CsCl-type InRh [Pm-3m] by DFT-PBEsol => mean atomic volume 16.2 Å³/atom [observed: volume = 16.32 Å³/atom (diffraction)]
tetragonal PbTiO3 [P4mm], -0.8% biaxial strain in the (001) plane by PET-MAD-S 1.6 (machine-learned potential) => mean atomic volume 13.2 Å³/atom [observed: unstrained PbTiO3 (P4mm): volume = 12.62 Å³/atom (298 K, diffraction)]
VTi2CN2 [I4/mmm] by PET-OMat-S (machine-learned potential) => mean atomic volume 9.5 Å³/atom
cubic Laves phase Au2Na by DFT-r2SCAN => mean atomic volume 20.2 Å³/atom [observed: volume = 20.16 Å³/atom (diffraction)]
zinc-blende boron phosphide [F-43m] by r²SCAN+D3(BJ) => mean atomic volume 11.5 Å³/atom [observed: volume = 11.77 Å³/atom (diffraction)]
potassium [Fm-3m] by DFT-r2SCAN => mean atomic volume 76.8 Å³/atom [observed: K (Im-3m): volume = 75.62 Å³/atom (diffraction)]
fluorite-type nickel disilicide, at 4 GPa by PET-OMAD-S (machine-learned potential) => mean atomic volume 12.8 Å³/atom [observed: NiSi2 (Fm-3m) at ambient pressure: volume = 13.17 Å³/atom (diffraction)]
strontium monosilicide [Cmcm] by PBE+D3(BJ) => mean atomic volume 26.6 Å³/atom [observed: volume = 27.64 Å³/atom (diffraction)]
AlB2-type hafnium diboride [P6/mmm], -2.4% uniaxial strain along [0001] by DFT-PBEsol => mean atomic volume 9.6 Å³/atom [observed: unstrained HfB2 (P6/mmm): volume = 9.90 Å³/atom (diffraction)]
RuNi [R-3m] by DFT (LDA) => mean atomic volume 11.8 Å³/atom
InBPSb [P3m1] by DFT (LDA) => mean atomic volume 21.2 Å³/atom
Sr2ZnP2 [I4/mmm] by rev-vdW-DF2 => mean atomic volume 29.6 Å³/atom
B2NP [P3m1], +1.6% uniaxial strain along [1-100] by DFT-PBEsol => mean atomic volume 8.8 Å³/atom
Cu3AgI4 [P-43m] by GFN1-xTB (tight binding) => mean atomic volume 31.1 Å³/atom
B3N2P [I-4m2], -2% biaxial strain in the (100) plane by GFN1-xTB (tight binding) => mean atomic volume 7.5 Å³/atom
c-boron nitride, +1.2% uniaxial strain along [001] by non-SCC DFTB (tight binding) => mean atomic volume 6.4 Å³/atom [observed: unstrained BN (F-43m): volume = 5.91 Å³/atom (diffraction)]